Simulation summary

[HSE06] Ti-Ru compound Ti5Ru3 (P4/mmm, no. 123): cell volume per atom = 14.8 A^3/atom
[r2SCAN+SOC] MgK2GeCl6 (R-3, no. 148): cell volume per atom = 26.0 A^3/atom
[rVV10] TiPtSSe3 (P3m1): cell volume per atom = 21.9 A^3/atom
[LDA] TiTe2 (P63mc), +4.5% biaxial strain in the (0001) plane: cell volume per atom = 26.6 A^3/atom [lab value: unstrained TiTe2 (P-3m1): volume = 26.76 Å³/atom (diffraction)]
[PBEsol] SrCaHgGe (strontium calcium mercury germanide) (I-4m2, no. 119): cell volume per atom = 26.6 A^3/atom
[optB88-vdW] ordered Sc0.5In0.25Ga0.25N (P3m1, no. 156), -0.8% strain applied along the [0001] axis: cell volume per atom = 14.1 A^3/atom
[GFN1-xTB (tight binding)] Ge5C3 (Cm, no. 8), -1% biaxial strain parallel to (001): cell volume per atom = 15.4 A^3/atom
[SevenNet-0 (machine-learned potential)] LaY4Si2O12 (C2/m): cell volume per atom = 12.9 A^3/atom
[HISS] SrSc2HfO6 (strontium scandium hafnium oxide) (R3, no. 146): cell volume per atom = 12.8 A^3/atom
[PBEsol] La-Au-Ga compound LaAuGa6 (P4/mmm, no. 123), 10 GPa: cell volume per atom = 17.6 A^3/atom
[PBEsol+U] ZnCN2 (R-3m, no. 166), -1.6% biaxial strain parallel to (11-20): cell volume per atom = 9.9 A^3/atom [lab value: unstrained ZnCN2 (I-42d): volume = 13.16 Å³/atom (293 K, diffraction)]
[PBEsol] L10 PdMn, +1% strain applied along the [001] axis: cell volume per atom = 14.0 A^3/atom [lab value: unstrained PdMn (P4/mmm): volume = 14.84 Å³/atom (diffraction)]
[r2SCAN+D3(BJ)] Cd2HgSeS2 (Imm2): cell volume per atom = 26.3 A^3/atom
[r2SCAN+D4] AlGa4BN6 (R3, no. 146), 6 GPa: cell volume per atom = 9.8 A^3/atom
[HSE06] SrCa3Zn2 (P4mm): cell volume per atom = 32.9 A^3/atom
[r2SCAN+SOC] Ca-Zr-Ag compound CaZr2Ag2 (I4/mmm, no. 139): cell volume per atom = 24.0 A^3/atom